[r2SCAN] cubic SrH₂ [Fm-3m, no. 225]: bulk modulus = 37 GPa; vs expt.: SrH2 (P63/mmc): bulk modulus = 42.4 GPa (extrapolated to zero pressure from above about 7 GPa, at room temperature, by x-ray diffraction under compression, on a powder)
[r2SCAN] Au2Ga2SSe3 [C2]: bulk modulus = 32 GPa
[PET-OMat-S (machine-learned potential)] monoclinic Sc₃HfZr₂Ni₆ [C2/m, no. 12]: bulk modulus = 121 GPa
[MACE-MPA-0 (machine-learned potential)] HfZr3Ge2N2 [P3m1]: bulk modulus = 162 GPa
[LDA] monoclinic Ca₂SnGeTe₄ [P2/m, no. 10]: bulk modulus = 48 GPa
[PET-OMat-S (machine-learned potential)] tetragonal GeSi₁₁ [P-4m2, no. 115]: bulk modulus = 85 GPa
[MACE-MPA-0 (machine-learned potential)] tetragonal PdNi₃Si₂ [P4mm, no. 99]: bulk modulus = 179 GPa
[PBEsol] rhombohedral In₇As₂Sb₅ [R3m, no. 160]: bulk modulus = 45 GPa